Calculated properties

trigonal Fr1 Hf2 N3(0001) surface in P3̄m1, no. 164, alternative termination / r²SCAN+rVV10 (remark: may be polar) / E_surf 1.9 J/m2
tetragonal Cd1 Sm1 Sn1 in I4/mmm, no. 139 / DFT (r2SCAN) / crystal density 8.04 g/cm3 / E_compound − E_competing phases -17 meV atom⁻¹ / DOS at the Fermi level 0.29 per eV per atom
tetragonal Nb1 Rh1 in P4/mmm, no. 123 / r²SCAN+rVV10 / mean atomic volume 15 A^3/atom; vs measured: volume = 15.38 Å³/atom (diffraction)
orthorhombic F1 Hf1 N1 in Fmmm, no. 69 / hybrid DFT (HSE06) / theoretical band gap 3.0 eV
monoclinic sodium hexafluoroaluminate in P2₁/c, no. 14 / PET-MAD corrected by r²SCAN, by classical dynamics (remark: an upper limit) / log10 Na self-diffusivity (or upper limit) in MD simulations with a DFT-corrected force field at T = 600 K and 2% Na-site vacancy concentration -7.25 cm²/s / log₁₀ of the 600 K Na ionic conductivity σ (Na vacancy fraction 2%, may be an upper limit) -2.13 log₁₀ of S/cm
tetragonal Np1 Sb1 Te1 in P4/nmm, no. 129, face: (0 0 1) / r²SCAN, with faces that PET-OMat relaxed and DFT didn't / nanoparticle formation energy at a size of 5 nm, from slabs relaxed only with a machine-learned interatomic potential -1.044 eV/atom
monoclinic ordered Pb₃I₃.₅Br₃.₅ in C2/m, no. 12 / r²SCAN+rVV10 / mean atomic volume 36 A^3/atom
rhombohedral sodium hexachlorostannate in R3̄, no. 148 / r²SCAN+rVV10 / theoretical lowest direct bandgap 3.57 eV
tetragonal Cr1 V1(110) surface in P4/nmm, no. 129, NM calculation / DFT-PBE / E_surf 2.9 J/m2
NiAs-type magnesium polonide / r²SCAN+rVV10 / magnetic moment per atom 0.0 μB/atom
trigonal Ag2 O2 Rh1 in P3̄m1, no. 164 / DFT (r2SCAN) / theoretical band gap 0.0 eV
monoclinic Ac2 La1 O6 Y1 in P2₁/c, no. 14 / DFT (r2SCAN) / magnetic moment per atom 0.0 μB/atom